formula	space group	system	observed	method	result
cuprite dicopper oxide	-	-	bulk modulus 112 GPa (cuprite, simple cubic, quoted earlier experiment)	LDA	bulk modulus K 147 GPa
TaHfCN	R3m, no. 160	-	-	r²SCAN	near-Fermi-level density of states (DOS, window half-width ≈ 0.2 eV) 0.280 states/eV per atom; average electron speed at the Fermi level 8.064 10⁵ m/s
GeHfO4	P312	-	-	LDA	calculated minimum direct band gap 4.351 eV
Ba2HfO4	I4/mmm, no. 139	-	-	PET-OMat-S (machine-learned potential)	volume per atom 17.1 A^3/atom
half-Heusler MgNiBi	F-43m, no. 216	at 2 GPa	-	LDA	volume per atom 18.8 A^3/atom
LiLaO2	P4/mmm	-	-	MACE-MPA-0+D3(BJ) (machine-learned potential)	volume per atom 12.8 A^3/atom
Mn5FeGe2	Amm2	+3% shear strain between [100] and [010]	-	LDA	near-Fermi-level density of states (DOS, window half-width ≈ 0.2 eV) 0.838 states/eV per atom; spin polarization near the Fermi level 23.07 %; largest local magnetic moment (spin contribution) 1.725 Bohr magnetons; strain energy Es 2.447 meV per atom; shear stress 2.313 GPa
Cr3GaB4	Pmmm	+3.6% biaxial strain in the (001) plane	-	GGA-PBEsol	volume per atom 9.0 A^3/atom
ordered Fe2Al0.5Ga0.5O4	F-43m, no. 216	-	-	r²SCAN	ΔEf -1.98 eV per atom
Ti3GaN4	Pm-3m, no. 221	-	-	GGA-PBE	calculated VBM–CBM gap 0.00 eV
GaBNSb	P3m1	-	-	r2SCAN+rVV10	volume per atom 16.3 A^3/atom
TiNb2CN2	P-3m1, no. 164	-	-	vdW-DF-cx	near-Fermi-level density of states (DOS, window half-width ≈ 0.2 eV) 0.416 states/eV per atom